First-principles data

According to r2SCAN+U, Sr2Mn2SnO8 (C2/m, monoclinic) (remark: without LO-TO splitting) has a highest phonon wavenumber at q = 0 (without LO–TO splitting) of 662 1/cm.
According to r2SCAN, MoRuP (Pnma, orthorhombic) (remark: without LO-TO splitting) has a highest phonon wavenumber at q = 0 (without LO–TO splitting) of 442 1/cm.
At the r2SCAN+U level, MnCrV4O12 (P1, triclinic) (remark: without LO-TO splitting) shows a highest phonon wavenumber at q = 0 (without LO–TO splitting) of 935 1/cm.
At the r2SCAN+rVV10 level, KBaPSe4 (Pnma) (remark: without LO-TO splitting) shows a highest phonon wavenumber at q = 0 (without LO–TO splitting) of 458 1/cm.
At the r2SCAN level, Ba2ScF8 (C2/m, monoclinic) (remark: has imaginary modes; without LO-TO splitting) shows a highest phonon wavenumber at q = 0 (without LO–TO splitting) of 508 1/cm.
According to r2SCAN, double perovskite Sr2DyNbO6 (remark: without LO-TO splitting) has a highest phonon wavenumber at q = 0 (without LO–TO splitting) of 784 1/cm.
At the r2SCAN level, BaAgAuF6 (C2, monoclinic) (remark: without LO-TO splitting) shows a highest phonon wavenumber at q = 0 (without LO–TO splitting) of 600 1/cm.
At the r2SCAN+rVV10 level, BaSrCa2Se4 (P2/m) (remark: without LO-TO splitting) shows a highest phonon wavenumber at q = 0 (without LO–TO splitting) of 219 1/cm.
According to r2SCAN, AlOF (aluminium oxyfluoride) (Pnma, orthorhombic) (remark: without LO-TO splitting) has a highest phonon wavenumber at q = 0 (without LO–TO splitting) of 943 1/cm.
At the r2SCAN+rVV10 level, Bi2Sn3Se6 (R-3m, rhombohedral) (remark: without LO-TO splitting) shows a highest phonon wavenumber at q = 0 (without LO–TO splitting) of 175 1/cm.
At the r2SCAN level, Sr3AlSbO7 (I4mm, tetragonal) (remark: without LO-TO splitting) shows a highest phonon wavenumber at q = 0 (without LO–TO splitting) of 815 1/cm.
According to r2SCAN+rVV10, ordered GeTe0.75Se0.25 (R3m, rhombohedral) (remark: without LO-TO splitting) has a highest phonon wavenumber at q = 0 (without LO–TO splitting) of 177 1/cm.
According to r2SCAN+U, Na2Ti3Cl8 (C2/m, monoclinic) (remark: without LO-TO splitting) has a highest phonon wavenumber at q = 0 (without LO–TO splitting) of 278 1/cm.
At the r2SCAN+rVV10 level, In2BiAs (I-42d, tetragonal) (remark: without LO-TO splitting) shows a highest phonon wavenumber at q = 0 (without LO–TO splitting) of 212 1/cm.
At the r2SCAN level, ordered Hg0.5Zn0.5O (R-3m, rhombohedral) (remark: without LO-TO splitting) shows a highest phonon wavenumber at q = 0 (without LO–TO splitting) of 659 1/cm.
At the r2SCAN level, LaGaOS2 (Pbcm) (remark: without LO-TO splitting) shows a highest phonon wavenumber at q = 0 (without LO–TO splitting) of 697 1/cm.
According to r2SCAN, NaCdPO4 (sodium cadmium phosphate) (Pnma, orthorhombic) (remark: without LO-TO splitting) has a highest phonon wavenumber at q = 0 (without LO–TO splitting) of 1113 1/cm.
According to r2SCAN, Ba3WO6 (tribarium tungstate) (P2_1/c, monoclinic) (remark: without LO-TO splitting) has a highest phonon wavenumber at q = 0 (without LO–TO splitting) of 787 1/cm.
According to r2SCAN, MgPd2 (Pnma, orthorhombic) (remark: without LO-TO splitting) has a highest phonon wavenumber at q = 0 (without LO–TO splitting) of 286 1/cm.
According to r2SCAN, BaSn(PO4)2 (P-3, trigonal) (remark: without LO-TO splitting) has a highest phonon wavenumber at q = 0 (without LO–TO splitting) of 1177 1/cm.
Experimentally, LiNiO2 (R-3m) has a highest zone-centre phonon of 545 cm⁻¹ (powder, Raman scattering). According to r2SCAN+U, LiNiO2 (lithium nickelate) (C2/m, monoclinic) (remark: without LO-TO splitting) has a highest phonon wavenumber at q = 0 (without LO–TO splitting) of 612 1/cm.
At the r2SCAN+U level, Co5AlO8 (R-3m) (remark: without LO-TO splitting) shows a highest phonon wavenumber at q = 0 (without LO–TO splitting) of 730 1/cm.
According to r2SCAN, SrCu2Sb2 (P4/nmm, tetragonal) (remark: without LO-TO splitting) has a highest phonon wavenumber at q = 0 (without LO–TO splitting) of 191 1/cm.
According to r2SCAN+U, MgCrP2O7 (C2) (remark: without LO-TO splitting) has a highest phonon wavenumber at q = 0 (without LO–TO splitting) of 1172 1/cm.